Nb2MoAu in P4/mmm by PBEsol (remark: without LO-TO splitting) => highest-frequency Γ mode without LO–TO splitting 241 1/cm
2H-NbS2 in P6_3/mmc by HSE06+D3(BJ) (remark: without LO-TO splitting) => highest-frequency Γ mode without LO–TO splitting 440 1/cm [measured: NbS2 (3-layer polytype, R3m): highest zone-centre phonon = 450 cm⁻¹ (Raman spectroscopy)]
AlIrLiTa in F-43m, ε_biax = +1.5% in the (001) plane by r2SCAN+D3(BJ) (remark: without LO-TO splitting) => highest-frequency Γ mode without LO–TO splitting 461 1/cm
Al4BaO9Sr2 in R-3m by PBEsol (remark: without LO-TO splitting) => highest-frequency Γ mode without LO–TO splitting 754 1/cm
CoSb2-type IrN2, +1.5% [100] uniaxial strain, lateral dimensions fixed by PET-OMat-S (machine-learned potential) (remark: without LO-TO splitting) => highest-frequency Γ mode without LO–TO splitting 823 1/cm
Mg2AgAl in P63/mmc by EAM (force field) (remark: without LO-TO splitting) => highest-frequency Γ mode without LO–TO splitting 291 1/cm
LuO4W in Cmmm by PBEsol (remark: without LO-TO splitting) => highest-frequency Γ mode without LO–TO splitting 790 1/cm
GeSbTe3 in P21/m by r2SCAN+rVV10 (remark: without LO-TO splitting) => highest-frequency Γ mode without LO–TO splitting 190 1/cm